Within DFT (PBEsol), tetragonal strontium scandium silver oxide Sr<sub>2</sub>ScAgO<sub>4</sub> in P4/mmm (remark: without LO-TO splitting) is found to have a top optical phonon of 649 cm-1. Heusler NbCo2Al in Fm-3m was studied in SevenNet-0 (machine-learned potential) (remark: without LO-TO splitting), where its top optical phonon equals 225 cm-1. Y2CuGa in Fm-3m was studied in PET-OMat-S (machine-learned potential) (remark: without LO-TO splitting), where its top optical phonon equals 154 cm-1. Within vdW-DF2, L10 VPt (+3% equibiaxial strain in (100)) (remark: without LO-TO splitting) is found to have a top optical phonon of 158 cm-1. hexagonal intermetallic ZrCuSn in P6<sub>3</sub>mc was studied in r2SCAN meta-GGA (remark: without LO-TO splitting), where its top optical phonon equals 211 cm-1. MoSi2-type Ti2Pd in I4/mmm (-3% biaxial strain in the (100) plane) was studied in DFT (PBEsol) (remark: without LO-TO splitting), where its top optical phonon equals 326 cm-1. Within PET-MAD-S 1.6 (machine-learned potential), rhombohedral ordered Ti<sub>1.5</sub>Zr<sub>1.5</sub>Au in R32 (remark: without LO-TO splitting) is found to have a top optical phonon of 246 cm-1. Within HSE06 hybrid DFT, MgHgSe2 in P-4m2 (+3.6% biaxial strain in the (001) plane, other dimensions held) (remark: without LO-TO splitting) is found to have a top optical phonon of 245 cm-1. monoclinic SbBiTeSe<sub>2</sub> in Cm was studied in rVV10 (remark: without LO-TO splitting), where its top optical phonon equals 168 cm-1. In experiments on SbBiTeSe2 (alloy, R-3m), the highest zone-centre phonon is 186.6 cm⁻¹ (5 K, Raman). orthorhombic Sr<sub>3</sub>BrCl<sub>5</sub> in Amm2 (lattice fixed to that of Ba<sub>3</sub>BrCl<sub>5</sub>) was studied in r2SCAN meta-GGA (remark: without LO-TO splitting), where its top optical phonon equals 192 cm-1. tetradymite-type Sb2SeTe2 in R-3m was studied in r²SCAN+D3(BJ) (remark: without LO-TO splitting), where its top optical phonon equals 185 cm-1. When Sb2SeTe2 (R-3m) is measured, the highest zone-centre phonon is 168 cm⁻¹ (rhombohedral tetradymite-type, 300 K, polarised micro-Raman). Within DFT (PBEsol), tetragonal intermetallic Ta<sub>2</sub>W<sub>2</sub>Nb in I4mm (remark: without LO-TO splitting) is found to have a top optical phonon of 228 cm-1. Within r2SCAN meta-GGA, cubic silver vanadium selenide Ag<sub>3</sub>VSe<sub>4</sub> in P-43m (remark: without LO-TO splitting) is found to have a top optical phonon of 307 cm-1. rhombohedral silver strontium cadmium chloride Ag<sub>2</sub>SrCdCl<sub>6</sub> in R3 was studied in DFT (PBEsol) (remark: without LO-TO splitting), where its top optical phonon equals 243 cm-1. Within r2SCAN meta-GGA, BaMgW2O8 in I-4m2 (remark: without LO-TO splitting) is found to have a top optical phonon of 1008 cm-1. tetragonal Ga<sub>3</sub>P<sub>2</sub>Sb in I-4m2 (+2.4% equibiaxial strain in (001)) was studied in r2SCAN meta-GGA (remark: without LO-TO splitting), where its top optical phonon equals 338 cm-1. As measured, Ga3P2Sb (alloy, F-43m) has a highest zone-centre phonon of 335 cm⁻¹ (film, Raman scattering).